Calculated properties

CaFe2O4-type In2SrO4 | SCAN | V/N 13.2 A^3/atom; vs lab value: volume = 13.10 Å³/atom (diffraction)